First-principles data

vacancy-ordered double perovskite SnCs2Cl6 by GW (G₀W₀@PBE) => calculated minimum direct band gap 5.151 eV [experimental value: optical gap = 4.4 eV (cubic vacancy-ordered perovskite, powder, optical absorption)]
GeSc4Se7 (space group P-3m1), +2.25% uniaxial strain parallel to [11-20] by r²SCAN => calculated minimum direct band gap 1.555 eV